Computed values

Task: estimate the r2SCAN0 result for SrSnTi₂O₆ in #123.
Answer: calculated lowest direct band-gap energy E_dir 3.688 eV

Q: What does DFT-PBEsol give for body-centered tetragonal zinc monoxide?
A: The volume is 12.4 Å3/atom.
Experiment gives ZnO (P63mc) a volume of 11.90 Å³/atom (293 K, diffraction).

Task: estimate the DFT (LDA) result for GeBiSb₃Te₇ in #156 (biaxially strained by -1.5% in the (0001) plane).
Answer: calculated lowest direct band-gap energy E_dir 0.370 eV

Q: What does DFT (LDA) give for SiIn in #186?
A: The formation energy from the elements is 0.46 eV/atom.

Task: estimate the WC result for löllingite-type ruthenium diarsenide (+1% [010] uniaxial strain) (remark: doubtful: the k-points may have missed a band edge, or a crossing of bands).
Answer: calculated band gap 0.44 eV
Experimentally, unstrained RuAs2 (Pnnm) has an optical gap of 0.8 eV (powder, 295 K, approximate, diffuse reflectance).

Q: What does PBEsol+D3(BJ) give for AgAlH₄ in #88 (in the NaAlH₄ lattice) (remark: without LO-TO splitting)?
A: The ω_max(Γ) is 1517 cm^-1.

Q: What does PET-OMat-S (machine-learned potential) give for CeAg₂Ga₂ in #139?
A: The formation energy from the elements is -0.33 eV/atom.

Task: estimate the PET-MAD-S 1.6 (machine-learned potential) result for HgCd₅Se₅Te in #8.
Answer: formation energy from the elements -0.64 eV/atom

Q: What does PET-OMat-S (machine-learned potential) give for Pt₃NiSi₄ in #6 (biaxially strained by +2% in the (010) plane)?
A: The total energy per atom referenced to zero strain is 6.185 meV/atom and the average of the two in-plane principal stresses (tension taken as positive) is 3.276 GPa.

Q: What does MACE-MPA-0 (machine-learned potential) give for ReMoO5 in Cc (+2% biaxial strain in the (100) plane)?
A: The volume is 12.5 Å3/atom.

Q: What does EAM (force field) give for CoPdPt in #156 (remark: without LO-TO splitting)?
A: The ω_max(Γ) is 248 cm^-1.

Task: estimate the PBE+D3 result for silicon(IV) oxide in #15 (-2.25% biaxial (001) strain at constant perpendicular cell length) (remark: doubtful).
Answer: directionally averaged hole effective mass (harmonic mean) 5.385 m0